DFT results

Ni₂O₄Si (space group Fd-3m, cubic), ferromagnetic configuration / WC / largest spin moment on one atom: 1.561 μB [experiment: Ni2O4Si (Pnma): ordered moment = 2.08 μB (for Ni, the larger of two sites' moments, at 2 K, by neutron diffraction, on a powder)]
AlGaN₂ (space group P3m1, trigonal), (0001) in-plane biaxial strain of +2%, no out-of-plane cell relaxation / GLLB-SC / electron effective mass: 0.24 m_e
NiAs-type CrAs (space group P63/mmc) / WC / magnetic moment: 1.1 μB/atom [experiment: CrAs (zincblende, F-43m): saturation moment per atom = 1.5 μB (film, 300 K, epitaxial on GaAs(001), field in plane, SQUID magnetometry)]
Ni2P3O10 (space group P21/m) / PBE+U / magnetic moment: 0.0 μB/atom
griceite (FLi), under 10 GPa / WC / calculated smallest direct gap: 9.762 eV [experiment: FLi (Fm-3m) at ambient pressure: band gap = 13.7 eV (single crystal, optical absorption)]
AlGaIn₂O₆ (space group P-6m2, hexagonal), -0.5% equibiaxial strain in (0001) / PBE / lowest optical phonon at the zone centre (negative if imaginary): 85.67 cm⁻¹ / mean electronic relative permittivity: 4.263
ScAlO3 perovskite (space group Pnma), +1.5% biaxial strain in the (010) plane / PBEsol / longest distance from O to its first shell of neighbours: 2.346 Å / strain normal to the (010) plane: -1.337 %
SeTe₇V₂W₂ (space group P3m1, trigonal) / rev-vdW-DF2 / density of states within about 0.4 eV of the Fermi level: 0.340 states/eV per atom / spin polarisation near the Fermi level: -16.80 % / largest spin moment on one atom: 0.834 μB
CMg₂Na₂Te (space group Pmm2, orthorhombic) / PBEsol / volume: 24 Å³/atom
GaInMg₃O₆ (space group R3m, rhombohedral) / SevenNet-l3i5 (machine-learned potential) / volume: 12 Å³/atom
Ca2ZrTiO6 (space group I4/m), on the lattice of Sr2ZrTiO6 / PBE / mean distance to the nearest neighbour: 2.119 Å / mean distance from the Ca site to its 12 nearest neighbours: 2.874 Å
Ta₂W (space group Fmmm, orthorhombic) / PET-OMat-S (machine-learned potential) / formation energy: 0.0 eV/atom